tetragonal Ti2HfC3 in I4/mmm
functional: GGA-PBEsol
atomic volume: 10.8 A^3/atom

Au2NaClBr2 in P3m1
functional: r²SCAN
atomic volume: 23.6 A^3/atom

Ge2Si3C5 in P3m1, +3% biaxial strain in the (0001) plane
functional: GGA-PBE
a: 3.253 Å
c-axis lattice parameter: 12.86 Å
density ρ: 4.079 g/cm3
⟨dNN⟩: 1.938 Å
shortest center-to-vertex distance in the Ge coordination polyhedron: 1.993 Å
maximum first-shell bond length around germanium: 2.015 Å

orthorhombic ordered Ta0.5Nb0.5 in Cmmm
functional: SevenNet-l3i5 (machine-learned potential)
atomic volume: 18.3 A^3/atom

trigonal SnGeSSe3 in P3m1, uniaxial strain ∥ [1-100]: +2%, transverse dimensions constant
functional: PBE+D3(BJ)
strain energy: 3.111 meV atom⁻¹
uniaxial normal stress (compression negative): 2.194 GPa

CaRh2O4 in Fd-3m, +1.5% uniaxial strain along [111]
functional: GGA-PBE
calculated lowest direct bandgap: 1.281 eV

rhombohedral AlIn2GaO6 in R3
functional: MACE-MPA-0+D3(BJ) (machine-learned potential)
C44: 77.28 GPa
νH: 0.309
longitudinal acoustic velocity (polycrystalline average): 6.821 km s⁻¹
isotropic aggregate VS: 3.586 km s⁻¹
ΘD (elastic): 537.0 K

rhombohedral As3InS3Se3 in R3m
functional: LDA
remark: doubtful: the gap is so narrow that the bands may be inverted
average electron effective mass: 0.21 m_0

hexagonal diamond Si in P6_3/mmc, uniaxially strained by -0.5% along [1-100]
functional: SCC-DFTB (tight binding)
lowest zone-centre optic mode frequency (negative when imaginary): 125.2 1/cm

monoclinic Al6P5As in Pm
functional: GGA-PBE
directional harmonic mean hole mass ⟨1/mh*⟩⁻¹: 0.330 m_0

cubic LiLaHfTiO6 in F-43m
functional: r²SCAN
formation energy from the elements: -3.38 eV/atom

monoclinic Nb4TaVC2N4 in Cm, uniaxially strained by -1% along [100]
functional: r²SCAN
atomic volume: 10.6 A^3/atom

trigonal PdCuSnBi in P3m1, at the lattice parameters of AuCuSnBi
functional: r²SCAN
remark: doubtful
avg. Fermi velocity vF: 9.193 10⁵ m/s

orthorhombic LiLaGeP2 in Pmmm
functional: r²SCAN
remark: doubtful: it includes the strain energy of another functional's geometry
formation energy from the elements: -0.79 eV/atom

cubic Sc3PbB in Pm-3m, under 6 GPa
functional: GGA-PBEsol
atomic volume: 18.7 A^3/atom
expt.: Sc3PbB (Pm-3m) at ambient pressure: volume 19.75 Å³/atom (diffraction)

In6AlN7 in C2/m
functional: GGA-PBE
density ρ: 7.762 g/cm3
⟨dNN⟩: 2.230 Å
a: 10.35 Å
unit-cell edge length b: 4.643 Å
c-axis lattice parameter: 7.326 Å
cell angle beta (conventional cell): 98.16 deg

trigonal GaSbCl3I3 in P3
functional: r²SCAN+D3(BJ)
directional harmonic mean hole mass ⟨1/mh*⟩⁻¹: 1.107 m_0

Fe8Co7Ni in P4/mmm, +2% biaxial strain in the (001) plane
functional: MEAM (force field)
atomic volume: 11.8 A^3/atom

trigonal Nb4BPTe2 in P-3m1, biaxially strained by +1.5% in the (0001) plane, cell otherwise fixed
functional: GGA-PBE
⟨dNN⟩: 2.539 Å
shortest center-to-vertex distance in the P coordination polyhedron: 2.444 Å
maximum first-shell bond length around phosphorus: 2.444 Å

orthorhombic Na9Si4 in Cmcm
functional: PET-OMat-S (machine-learned potential)
remark: without LO-TO splitting
highest-frequency Γ mode without LO–TO splitting: 405 1/cm

orthorhombic MgHgZnTe3 in Imm2
functional: PBEsol+U
average electron effective mass: 0.07 m_0

ReO3-type ScF3
functional: PBE0
calculated band gap: 9.65 eV

trigonal TiWC in P3m1
functional: SevenNet-l3i5 (machine-learned potential)
lowest zone-centre optic mode frequency (negative when imaginary): 190.3 1/cm

PtSSe, two-dimensional (2D) nanosheet
functional: PW91
remark: doubtful
ionization potential: 6.08 eV